Computed values

Zn$_{6}$S$_{2}$Se$_{3}$Te in P3m1 by PET-OMat-S (machine-learned potential) -> volume 23.4 Å³ per atom
BaLa2Se3 in P-3m1 by PBEsol -> volume 29.4 Å³ per atom
In$_{5}$RhLa in P4/mmm by LDA -> volume 22.7 Å³ per atom
InSb in R-3m by SevenNet-0 (machine-learned potential) -> formation energy -0.01 eV per atom [experiment: InSb (zincblende, F-43m): formation enthalpy = -30.5 kJ/mol (300 K)]
MoCoMn$_{2}$O$_{6}$ in R3 by MACE-MPA-0 (machine-learned potential) (remark: doubtful: it relaxed to a cell whose proportions differ from the given one's by over 8%) -> volume 12.0 Å³ per atom
MoTi$_{5}$N$_{6}$ in P$\bar{6}$2m by optB88-vdW (remark: doubtful: it includes the strain energy of another functional's geometry) -> formation energy -1.51 eV per atom
Al$_{3}$NiTa$_{2}$ in P6$_{3}$/mmc by HSE06 -> formation energy -0.55 eV per atom
Ni$_{6}$BSi$_{2}$ in P$\bar{6}$2m by r²SCAN -> density 7.739 g/cm³, mean distance to the nearest neighbour 2.213 Å, lattice constant a 6.082 Å, lattice constant c 2.807 Å, mean distance from the Ni site to its first shell of neighbours 2.394 Å [experiment: a = 6.105, c = 2.895 Å (diffraction)]